DFT results

r²SCAN gives the lanthanum iron silicide LaFeSi (space group P4/nmm, #129) (-3% biaxial strain in the (100) plane) a mean atomic volume of 19.2 Å³ per atom.

MACE-MPA-0 (machine-learned potential) gives Mo2Nb2CN3 (space group P3m1, #156) (-2.4% uniaxial strain along [0001]) a mean atomic volume of 10.6 Å³ per atom.

PET-OMAD-S (machine-learned potential) gives the silver lithium tungsten oxide AgLiWO4 (space group C2, #5) (C2 order) a mean atomic volume of 13.9 Å³ per atom.

r²SCAN+SOC predicts that W3Ge4 (space group I4/mmm) has a mean atomic volume of 15.1 Å³ per atom.

r²SCAN predicts that ZnAg2GeSe2Te2 (space group C2, #5) has a mean atomic volume of 27.6 Å³ per atom.

rVV10 predicts that C7H4BrNO (space group P21, #4) has a mean atomic volume of 11.4 Å³ per atom. Experiment gives C7H4BrNO (P21) a volume of 11.71 Å³/atom (100 K, diffraction).

SevenNet-l3i5 (machine-learned potential) gives VPt3Zn2 (space group P4/mmm) a mean atomic volume of 14.6 Å³ per atom.

r²SCAN gives Sc4S3 (space group Cmmm) (-1.5% biaxial strain in the (001) plane) a mean atomic volume of 18.9 Å³ per atom.

SevenNet-0 (machine-learned potential) predicts that Co2Pt2Ni3Al7 (space group P4/mmm) (-2% biaxial strain in the (001) plane) has a mean atomic volume of 12.6 Å³ per atom.

HSE06 predicts that Nb4Co3Ni3Cu2 intermetallic (space group Pm, #6) (-1.6% biaxial strain in the (001) plane) has a mean atomic volume of 12.5 Å³ per atom.

HSE06 gives NdCuSn3 intermetallic (space group I4mm, #107) (remark: not the ground state) a mean atomic volume of 24.8 Å³ per atom.

LDA predicts that PdTiGeSi (space group Pmn21, #31) has a mean atomic volume of 14.5 Å³ per atom.

MS1 gives SrAu2In2 intermetallic (space group P4/nmm, #129) a mean atomic volume of 24.8 Å³ per atom. In the lab, SrAu2In2 (Pnma) shows a volume of 24.10 Å³/atom (273 K, diffraction).

LDA predicts that Cr3Ni2 (space group P4/mmm) (remark: doubtful: it relaxed to a cell whose proportions differ from the given one's by over 8%) has a mean atomic volume of 10.7 Å³ per atom.

vdW-DF2 predicts that Sc3BiO (space group Pm-3m) has a mean atomic volume of 19.6 Å³ per atom.

r²SCAN predicts that Pt3Pd4 intermetallic (space group R3, #146) has a mean atomic volume of 15.0 Å³ per atom.

r²SCAN+rVV10 gives PbSi4O9 (space group C2, #5) a mean atomic volume of 11.0 Å³ per atom.

GGA-PBEsol predicts that the vanadium gallium oxide V3GaO8 (space group Cm, #8) (spins alternating (010) planes) has a mean atomic volume of 11.2 Å³ per atom.

rev-vdW-DF2 gives Ge9C7 (space group P3m1, #156) a mean atomic volume of 13.9 Å³ per atom.

r²SCAN gives Ti2W3Ni (space group C2) a mean atomic volume of 15.4 Å³ per atom.

PET-OMat-S (machine-learned potential) gives La2FeGaC (space group P4/mmm) a mean atomic volume of 21.3 Å³ per atom.

PET-MAD-S 1.6+D3(BJ) (machine-learned potential) gives C4H4N8 (space group P21/c, #14) a mean atomic volume of 10.1 Å³ per atom. Measurements on it find a volume of 10.39 Å³/atom (93 K, diffraction).

OFR2 predicts that ZrGe (space group Pnma) (at 8 GPa) has a mean atomic volume of 17.5 Å³ per atom.

EAM (force field) predicts that ordered W0.6Mo0.4 (space group Fmmm, #69) (+1.5% uniaxial strain along [001]) has a mean atomic volume of 15.9 Å³ per atom.

MACE-MPA-0 (machine-learned potential) gives Ag (space group Im-3m) (at 10 GPa) a mean atomic volume of 16.6 Å³ per atom. Experiment gives Ag (Fm-3m) at ambient pressure a volume of 16.87 Å³/atom (diffraction).

GGA-PBEsol predicts that the calcium thallium arsenide CaTl2As2 (space group P63/mmc, #194) has a mean atomic volume of 27.8 Å³ per atom.

MACE-MPA-0 (machine-learned potential) gives WNb4 intermetallic (space group C2/m, #12) a mean atomic volume of 17.8 Å³ per atom.

GGA-PBEsol gives distorted-rutile niobium dioxide (space group I41/a, #88) (at 3 GPa) a mean atomic volume of 11.5 Å³ per atom. Experiment gives NbO2 (I41/a) at ambient pressure a volume of 11.59 Å³/atom (diffraction).

MACE-MPA-0 (machine-learned potential) predicts that the nickel copper antimonide Ni5CuSb2 (space group R-3m, #166) (R-3m order with 100% unlike pairs) has a mean atomic volume of 13.1 Å³ per atom.

optPBE-vdW predicts that CoP2O6 (cobalt metaphosphate) (space group P-31m, #162) (remark: not the ground state) has a mean atomic volume of 8.9 Å³ per atom. Experimentally, CoP2O6 (C2/c) has a volume of 11.84 Å³/atom (diffraction).

rev-vdW-DF2 predicts that TiHfSe2Te2 (space group P-3m1, #164) has a mean atomic volume of 25.2 Å³ per atom.

r²SCAN+rVV10 predicts that β-iron disilicide (at 6 GPa) has a mean atomic volume of 11.8 Å³ per atom. As measured, FeSi2 (Cmce) at ambient pressure has a volume of 12.54 Å³/atom (diffraction).